Compound  Space group  Case  Theory  Remark  Result  measured
cadmium germanium phosphide  R3m  ε_biax = -1.5% in the (0001) plane  DFT (LDA)  doubtful  mean Fermi speed 3.862 10⁵ m/s  -
GeSi2  P-3m1  +1.2% uniaxial strain along [1-100]  PET-MAD-S 1.6 (machine-learned potential)  -  elastic strain energy 1.257 meV per atom; uniaxial stress σ (positive in tension) 1.584 GPa  -
α-boron suboxide  -  +0.8% strain applied along the [1-100] axis  PET-MAD-S 1.6+D3(BJ) (machine-learned potential)  -  volume 7.2 Å^3/atom  unstrained B6O (R-3m): volume 7.34 Å³/atom (diffraction)
HfZr3O8  Pmm2  +1% biaxial strain in the (001) plane  PET-MAD-S 1.6 (machine-learned potential)  -  elastic strain energy 4.003 meV per atom; avg. in-plane stress (+ = tension) 5.587 GPa  -